Computed values

hcp osmium by DFT (LDA) -> G (polycrystalline average) 290 GPa, polycrystalline Young's modulus E 716 GPa, Poisson's ratio of a randomly oriented polycrystal 0.236, elastic stiffness c11 821 GPa, elastic stiffness c12 254 GPa, elastic stiffness c13 249 GPa; vs measured: shear modulus = 275.2 GPa (single crystal, Hill average of measured single-crystal constants), Young's modulus = 675.2 GPa (single crystal, Hill average of measured single-crystal constants), Poisson's ratio = 0.25 (hcp), C11 = 749.5 GPa (single crystal, 300 K), C12 = 229.9 GPa (single crystal, 300 K), C13 = 217.8 GPa (single crystal, 300 K)
pyrite-type platinum diantimonide (space group Pa-3) by optB88-vdW -> longitudinal sound speed cl 4.12 km/s, transverse sound speed cT 2.30 km/s, Debye characteristic temperature 263 K; vs measured: Debye temperature = 325 K (single crystal, 300 K, calorimetric, approximate, n-type, n = 2.26e18 cm-3 at 77 K, heat capacity)
diopside (CaMgSi2O6) (space group C2/c) by DFT-PBEsol -> unit-cell edge length a 9.772 Å, lattice parameter b 8.898 Å, lattice constant c 5.266 Å, unit-cell angle β 106.07 °; vs measured: a = 9.743, b = 8.923, c = 5.251 Å (on the paper's own axes)
LuAg2 (space group I4/mmm) by DFT-r2SCAN -> cohesive energy per atom 3.67 eV per atom